First-principles data

Crystal, Space group, Case, measured, Functional, Remark, Result
BiSeBr, "P63mc, hexagonal", +1.5% biaxial strain in the (0001) plane, -, rVV10, -, lowest zone-centre optic mode frequency (negative when imaginary) 21.20 cm⁻¹
15R-SiC, -, +1.6% uniaxial strain along [11-20], -, HSE06, -, lowest zone-centre optic mode frequency (negative when imaginary) 168.4 cm⁻¹
Zn3MgSe2STe, "Pm, monoclinic", -, -, r2SCAN, -, crystallographic density D_x 4.617 g/cm³; mean nearest-neighbor separation 2.441 Å; cell length a 7.074 Å; unit cell dimension b 4.085 Å; c-axis length 7.094 Å; β angle of the conventional unit cell 109.3 deg
Fe3VSe4, "P-43m, cubic", -, -, r2SCAN, doubtful, formation energy per atom -0.50 eV/atom
NbHfAs, "P4/nmm, tetragonal", -, -, r2SCAN, -, volume per atom 18.0 Å³/atom
MoCu2Br6, "R-3, rhombohedral", +1.2% biaxial strain in the (0001) plane, -, PBEsol+DMFT, -, long-time d-shell moment in the paramagnet (maximum over sites) 2.157 μB; largest unscreened (instantaneous) d-shell local moment 2.620 μB
NbTaRb2O6, "Amm2, orthorhombic", -, -, SOGGA, doubtful, harmonic mean of the directional hole effective masses 1.452 m0
FeMn2Si, "P4/mmm, tetragonal", -, -, RPA@PBEsol, doubtful: it includes the strain energy of another functional's geometry, formation energy per atom -0.17 eV/atom
CuPt3Mo4, "Cmm2, orthorhombic", -, -, r2SCAN+rVV10, doubtful: it includes the strain energy of another functional's geometry, formation energy per atom -0.21 eV/atom
RbK3S2, P-4m2, -, -, GAM, doubtful, harmonic mean of the directional hole effective masses 3.221 m0
BaCa2Ag, P4/mmm, -, -, r2SCAN, -, density of states within about 0.2 eV of the Fermi energy 1.008 states/eV per atom; mean magnitude of the group velocity on the Fermi surface 3.203 10⁵ m/s; direction-averaged ω_p 3.319 eV; intraband plasma frequency ω_p (E ∥ ab) 3.393 eV; intraband plasma energy for polarisation parallel to the c axis 3.165 eV; ρ × λ (directional average) 20.33 10⁻¹⁶ Ω m²
3R-WS2, -, -0.5% uniaxial strain along [11-20], "unstrained WS2 (P63/mmc): highest zone-centre phonon = 438.3 cm⁻¹ (powder, 300 K, infrared reflectance)", r2SCAN+D3(BJ), without LO-TO splitting, top zone-centre optical mode 439 cm⁻¹
LaSb2O4Br, "P4/mmm, tetragonal", -, -, MACE-MPA-0 (machine-learned potential), -, formation energy per atom -2.08 eV/atom
Pb3SiO8, "Immm, orthorhombic", -, -, SCAN+rVV10, doubtful: it includes the strain energy of another functional's geometry, formation energy per atom -1.35 eV/atom
δ-SnAu, "P63/mmc, hexagonal", "+2.4% biaxial strain in the (0001) plane, other dimensions held", -, PBEsol+SOC, -, density of states within about 0.2 eV of the Fermi energy 0.352 states/eV per atom; mean magnitude of the group velocity on the Fermi surface 10.87 10⁵ m/s
MgInTi4C2, "P-6m2, hexagonal", -, -, r2SCAN, -, phonon contribution to the basal-plane electrical resistivity at 300 K 12.68 micro-ohm cm; phonon resistivity ρ_ph parallel to c at T = 300 K 88.38 micro-ohm cm; electron-phonon mass enhancement parameter λ 0.201; mean free path l_e of conduction electrons at 300 K 10.35 nm
Al2GaAs3, "P3m1, trigonal", -, -, r2SCAN, without LO-TO splitting, top zone-centre optical mode 380 cm⁻¹
Cr2RuIr5, I4/mmm, -, -, PET-OMat-S (machine-learned potential), -, volume per atom 13.8 Å³/atom
SnMgSe3, "R-3, rhombohedral", -, -, PBEsol, -, bulk modulus B_0 59 GPa
Cs6OTe2, Fm-3m, -, -, PBEsol, -, lowest zone-centre optic mode frequency (negative when imaginary) 21.05 cm⁻¹; average electronic part of the relative permittivity 4.773; Tr(κ_L)/3 at 300 K 0.349 W/m·K; average κ_L at 300 K (isotopically pure) 0.349 W/m·K; mean long-wavelength refractive index 2.185; signed birefringence (n_ε − n_ω) 0.000
AlTi2Ru3, "P-3m1, trigonal", -, -, PBEsol, -, "density of states within about 0.4 eV of the Fermi energy 0.524 states/eV per atom; isotropic shear modulus μ (Hill approximation) 110.2 GPa; Young's modulus E in the Hill approximation 285.4 GPa; frequency of the highest optical mode at Γ in the computed cell 352.6 cm⁻¹; energy of mixing ΔE_mix (reference states: RuAl and RuTi, both in space group Pm-3m) -56.35 meV per atom; VRH Poisson's ratio 0.295"
Co5W, "P-62m, hexagonal", -, -, mBEEF, -, density of states within about 0.2 eV of the Fermi energy 1.032 states/eV per atom; spin polarization around the Fermi energy -35.74 %; maximum local spin moment 1.457 μB
TaLiO3, "C2/m, monoclinic", -, "TaLiO3 (R3c): electronic permittivity = 4.75 (single crystal, at 500 nm, along c, square of index near 500 nm, not long-wavelength limit), refractive index = 2.176 (single crystal, n0)", r2SCAN+D3(BJ)-ATM, -, lowest zone-centre optic mode frequency (negative when imaginary) 40.14 cm⁻¹; average electronic part of the relative permittivity 3.864; mean long-wavelength refractive index 1.966
ZrSSe, "P3m1, trigonal", +3% biaxial strain in the (0001) plane, -, rev-vdW-DF2, -, volume per atom 25.0 Å³/atom
MoLuO4Cl, "P-1, triclinic", +2% biaxial strain in the (001) plane, -, r2SCAN, -, strain energy 6.527 meV per atom; direction-averaged in-plane stress σ_ip (positive for tension) 2.999 GPa
Al3P2As, "Pmn21, orthorhombic", -, -, GFN1-xTB (tight binding), -, volume per atom 21.5 Å³/atom
In2CuAgNi2, "P3m1, trigonal", -2% biaxial strain in the (11-20) plane, -, HSEsol, -, volume per atom 14.4 Å³/atom
GaAgTa, "P4/nmm, tetragonal", on the lattice of VAgGa, -, vdW-DF2, -, density of states within about 0.2 eV of the Fermi energy 0.594 states/eV per atom
MnCu2SiSe4, "I-42m, tetragonal", -, -, r2SCAN, -, harmonic mean of the directional hole effective masses 0.333 m0; maximum local spin moment 4.423 μB
CuSbSn, "P4/nmm, tetragonal", -, -, r2SCAN+rVV10, -, formation energy per atom 0.13 eV/atom
SnS2, Pbcn, -, "SnS2 (hexagonal, P-3m1): formation enthalpy = -0.5307 eV/atom (298.15 K)", SCAN, doubtful: it includes the strain energy of another functional's geometry, formation energy per atom -0.31 eV/atom
AlLaGe, "I41md, tetragonal", -, -, LAK, -, density of states within about 0.4 eV of the Fermi energy 0.247 states/eV per atom